First-principles data

Ba2YCu3O7 [Pmmm]
functional: r²SCAN
formation energy from the elements: -2.06 eV atom⁻¹
experiment: formation enthalpy = -2660 kJ/mol, or -2.12 eV/atom (solution calorimetry)

BaNdGaO4 [I4mm]
functional: G0W0@r2SCAN
remark: 4f levels left out
offset of the lowest direct bandgap above the fundamental bandgap in one-shot GW before excitonic corrections: 0.22 eV

Sc$_{5}$GeS$_{4}$ [I4/m]
functional: phonons alone in r2SCAN, at 300 K
electron mean free path λ at 300 K (r2SCAN, with any SOC correction): 5.7 nm
ρ$_{ph}$(300 K): 24.47 μΩ cm

Mo$_{4}$ZrHf [F$\bar{4}$3m]
functional: r2SCAN with the coupling to phonons
γ (r2SCAN): 8.86 mJ/(mol K²)